Computed values

* Bi$_{2}$MnHf$_{6}$ (P$\bar{6}$2m, No. 189): r²SCAN highest spin moment in any atom-centred sphere 2.71 μB
* NiCo$_{9}$W$_{2}$ (P4/mmm, No. 123): r²SCAN highest spin moment in any atom-centred sphere 1.85 μB
* AuMnBr$_{6}$ (C2/m, No. 12): r2SCAN+U+rVV10 highest spin moment in any atom-centred sphere 4.00 μB
* MnBrF (P2$_{1}$/m, No. 11): r2SCAN+U+rVV10 highest spin moment in any atom-centred sphere 4.20 μB
* Ta$_{2}$MnS$_{6}$ (C2/m, No. 12): r2SCAN+rVV10 highest spin moment in any atom-centred sphere 3.12 μB
* Mg14ZrMn (Amm2): r²SCAN highest spin moment in any atom-centred sphere 4.27 μB
* Ni$_{3}$VSb$_{2}$P$_{6}$O$_{24}$ (R3, No. 146): r2SCAN+U highest spin moment in any atom-centred sphere 1.75 μB
* RhY$_{5}$ (C2/m, No. 12): r²SCAN highest spin moment in any atom-centred sphere 0.36 μB
* La2Fe3Ni (R-3m): r²SCAN highest spin moment in any atom-centred sphere 2.71 μB
* TiMnO$_{3}$ (C2/m, No. 12): r2SCAN+U highest spin moment in any atom-centred sphere 4.19 μB; vs experiment: TiMnO3 (R-3): ordered moment = 4.55 μB (powder, for Mn, 4.2 K, neutron diffraction)
* NiFe$_{3}$P$_{8}$ (P2/m, No. 10): r²SCAN highest spin moment in any atom-centred sphere 0.60 μB
* SnCo$_{2}$Ti$_{2}$ (Cmmm, No. 65): r²SCAN highest spin moment in any atom-centred sphere 0.91 μB
* EuCsI$_{3}$ (P4/mbm, No. 127): r2SCAN+rVV10 highest spin moment in any atom-centred sphere 6.93 μB, altermagnetic stabilisation energy, min E$_{other}$ − min E$_{AM}$ -0.9 meV per magnetic atom
* RuInSr$_{2}$O$_{6}$ (P2$_{1}$/c, No. 14): r²SCAN highest spin moment in any atom-centred sphere 1.59 μB, altermagnetic stabilisation energy, min E$_{other}$ − min E$_{AM}$ -1.8 meV per magnetic atom
* CrCs$_{3}$Br$_{6}$ (P2$_{1}$/c, No. 14): r2SCAN+U+rVV10 highest spin moment in any atom-centred sphere 2.91 μB, mean spin-splitting energy over the uppermost 1 eV of the occupied bands 0.007 eV, mean spin splitting ⟨ΔE$_{s}$⟩ of the empty bands (lowest 1 eV) 0.017 eV, altermagnetic stabilisation energy, min E$_{other}$ − min E$_{AM}$ -0.1 meV per magnetic atom
* SnNi$_{2}$U$_{2}$ (P4/mbm, No. 127): r²SCAN highest spin moment in any atom-centred sphere 2.00 μB, altermagnetic stabilisation energy, min E$_{other}$ − min E$_{AM}$ -5.4 meV per magnetic atom
* WYBa$_{2}$O$_{6}$ (C2/m, No. 12): r2SCAN+U highest spin moment in any atom-centred sphere 0.42 μB
* ZrFeIn5 (P4/mmm): r²SCAN highest spin moment in any atom-centred sphere 2.43 μB
* CuBF$_{5}$ (C2/c, No. 15): r2SCAN+U highest spin moment in any atom-centred sphere 0.80 μB, mean spin-splitting energy over the uppermost 1 eV of the occupied bands 0.047 eV, mean spin splitting ⟨ΔE$_{s}$⟩ of the empty bands (lowest 1 eV) 0.036 eV, altermagnetic stabilisation energy, min E$_{other}$ − min E$_{AM}$ -0.2 meV per magnetic atom
* Cr$_{3}$NaO$_{8}$ (C2/m, No. 12): r2SCAN+U highest spin moment in any atom-centred sphere 2.32 μB
* Co$_{2}$CaB$_{2}$N (I4/mmm, No. 139): r²SCAN highest spin moment in any atom-centred sphere 0.93 μB
* ScFeZn4 (F-43m): r²SCAN highest spin moment in any atom-centred sphere 2.81 μB
* SrGd2O4 (Pnma): r²SCAN highest spin moment in any atom-centred sphere 6.85 μB, altermagnetic stabilisation energy, min E$_{other}$ − min E$_{AM}$ -1.7 meV per magnetic atom; vs experiment: ordered moment = 6.8 μB (for Gd, 1.6 K, powder neutron diffraction)
* AuCuTi$_{2}$ (P4/mmm, No. 123): r²SCAN highest spin moment in any atom-centred sphere 0.75 μB